Computed values

- rutile TiO2 (space group P42/mnm), (110) surface, 12.9 Å film: DFT (PBE) E_vac − E_VBM 7.35 eV [experiment: ionisation energy 8 eV ((110) face)]